According to DFT (PBEsol), tetragonal Ni2B (space group I4/mcm) has a formation energy of -0.4 eV per atom. In experiments on Ni2B (I4/mcm), the formation enthalpy is -63.8 kJ/mol (tetragonal, 298 K).

At the SCAN+rVV10 level, rhombohedral HgZnAs2P2 (space group R3m) (1:1 superlattice) (remark: doubtful: it includes the strain energy of another functional's geometry) shows a formation energy of 0.2 eV per atom.

At the r2SCAN meta-GGA level, tetragonal Ga2Y6CN (space group P4/mmm) (1:1 superlattice) shows a formation energy of -0.9 eV per atom.

At the r2SCAN meta-GGA level, tetragonal Pt4W (space group I4/m) shows a formation energy of -0.3 eV per atom.

According to mBEEF, VCoIrSi3 (space group R3m) (2 + 2 superlattice) (remark: doubtful: it includes the strain energy of another functional's geometry) has a formation energy of -0.5 eV per atom.

According to DFT (PBEsol), hexagonal KCs5SbAs (space group P-6m2) (1:1 superlattice) has a formation energy of -0.3 eV per atom.

According to LAK, trigonal Cu2Pd3Mg (space group P-3m1) (remark: doubtful: it includes the strain energy of another functional's geometry) has a formation energy of -0.3 eV per atom.

According to TPSS, tetragonal W4TiHfN2 (space group P4mm) (1:1 superlattice) (remark: doubtful: it includes the strain energy of another functional's geometry) has a formation energy of -0.8 eV per atom.

According to mBEEF, orthorhombic NiLaGe2 (space group Cmcm) (remark: doubtful: it includes the strain energy of another functional's geometry) has a formation energy of -0.8 eV per atom.

At the r2SCAN meta-GGA level, orthorhombic Co3Fe3Pd2Pt2 (space group Pmm2) (1:1 superlattice) (remark: doubtful: it includes the strain energy of another functional's geometry) shows a formation energy of -0.1 eV per atom.

According to r2SCAN-L, HfTiAg2 (space group Pmm2) (3 + 3 superlattice) (remark: doubtful: it includes the strain energy of another functional's geometry) has a formation energy of 0.0 eV per atom.

At the SevenNet-0 (machine-learned potential) level, triclinic CuLiSiS3 (space group P1) (1:1 superlattice) shows a formation energy of -0.7 eV per atom.

According to BEEF-vdW, tetragonal CuPdPtCo2Si (space group P-4m2) (4:4 superlattice) (remark: doubtful: it includes the strain energy of another functional's geometry) has a formation energy of 0.1 eV per atom.

At the DFT (PBEsol) level, trigonal VTiN2 (space group P-3m1) (3:3 superlattice) shows a formation energy of -1.6 eV per atom.

According to HSE06 hybrid DFT, YLuAg2Te4 (space group P-3m1) (2 + 2 superlattice) has a formation energy of -1.1 eV per atom.

According to DFT (PBEsol), monoclinic Y2SeSF2 (space group P2/c) (2:2 superlattice) has a formation energy of -2.9 eV per atom.

According to r2SCAN+rVV10, orthorhombic Mo2V4TiHfN4 (space group Pmm2) (1:1 superlattice) (remark: doubtful: it includes the strain energy of another functional's geometry) has a formation energy of -0.9 eV per atom.

According to SevenNet-0+D3(BJ) (machine-learned potential), HfZrSSe3 (space group Pm) has a formation energy of -1.4 eV per atom.

According to r2SCAN meta-GGA, orthorhombic Ni5Cu5Ti2 (space group Pmma) (2:2 superlattice) has a formation energy of -0.2 eV per atom.

At the MS2 level, BaSrPb4 (space group P2/m) (1 + 1 superlattice) (remark: doubtful: it includes the strain energy of another functional's geometry) shows a formation energy of -0.5 eV per atom.

According to TM, tetragonal W2TiTa (space group P4/mmm) (1:1 superlattice) has a formation energy of 0.0 eV per atom.

At the SCAN level, cubic PbSnW6 (space group Pm-3) (1:1 superlattice) shows a formation energy of 0.6 eV per atom.

According to DFT (PBEsol), MnP-type IrSi (space group Pnma) has a formation energy of -0.7 eV per atom. Experimentally, it has a formation enthalpy of -0.661 eV/atom (298 K).

At the r2SCAN+D3(BJ) level, TaNbSe2S2 (space group Cm) (1 + 1 superlattice) shows a formation energy of -1.1 eV per atom.

At the r2SCAN meta-GGA level, rhombohedral AuCuPt2Ba4 (space group R3m) (1:1 superlattice) shows a formation energy of -0.6 eV per atom.

According to vdW-DF, orthorhombic Co2C (space group Pnnm) (remark: doubtful: it includes the strain energy of another functional's geometry) has a formation energy of 0.2 eV per atom. In experiments on Co2C (Pnnm), the formation enthalpy is 16.8 kJ/mol, or 0.058 eV/atom (298 K).

At the SCAN level, rhombohedral TaNaO3 (space group R3c) shows a formation energy of -2.9 eV per atom. Measurements on TaNaO3 (orthorhombic perovskite, Pnma) find a formation enthalpy of -1378 kJ/mol (powder, 298 K, oxide melt solution calorimetry with thermochemical cycle).

At the HSE06 hybrid DFT level, orthorhombic CdMgRbCsSb2 (space group Pmm2) (1:1 superlattice) shows a formation energy of -0.6 eV per atom.

According to r2SCAN meta-GGA, YLuLa6O2 (space group P4/mmm) (1 + 1 superlattice) has a formation energy of -1.2 eV per atom.

At the LAK level, A15 Nb3Ge (remark: doubtful: it includes the strain energy of another functional's geometry) shows a formation energy of -0.3 eV per atom.

According to SCAN, SrZnIn2Sn (space group I4mm) (remark: doubtful: it includes the strain energy of another functional's geometry) has a formation energy of -0.4 eV per atom.

At the HSE06 hybrid DFT level, tetragonal Cd2Zn2SSeTe2 (space group P-4) (2:2 superlattice) shows a formation energy of -0.7 eV per atom.